crystal & space group & experiment & functional & remark & result \\
\hline
orthorhombic CeCs$_2$O$_3$ & Cmc2$_1$ & - & HSE & with a line 88% as strong at 239 cm⁻¹ & strongest infrared line in HSE06 446 cm⁻¹ \\
3R-CuLaO$_2$ & - & highest zone-centre phonon 652 cm⁻¹ (3-layer polytype, powder, Raman) & HSE & - & strongest infrared line in HSE06 279 cm⁻¹; strength of the strongest infrared line in HSE06 1276 km/mol per formula unit; strength per volume of all the infrared lines in HSE06 29.83 km/mol per Å³; share of the strongest infrared line in the strength of all, in HSE06 59 %; highest vibration at Γ, without the longitudinal shift, in HSE06 643 cm⁻¹ \\
rhombohedral AgCuO$_4$Rh$_2$ & R-3m & - & HSE & - & strongest infrared line in HSE06 570 cm⁻¹; strength of the strongest infrared line in HSE06 2530 km/mol per formula unit; strength per volume of all the infrared lines in HSE06 33.75 km/mol per Å³; share of the strongest infrared line in the strength of all, in HSE06 77 %; highest vibration at Γ, without the longitudinal shift, in HSE06 719 cm⁻¹ \\
Cu2Se & Pca21 & - & HSE06+D3 & - & strongest infrared line in HSE06 110 cm⁻¹; strength of the strongest infrared line in HSE06 44 km/mol per formula unit; strength per volume of all the infrared lines in HSE06 4.38 km/mol per Å³; share of the strongest infrared line in the strength of all, in HSE06 22 %; highest vibration at Γ, without the longitudinal shift, in HSE06 253 cm⁻¹ \\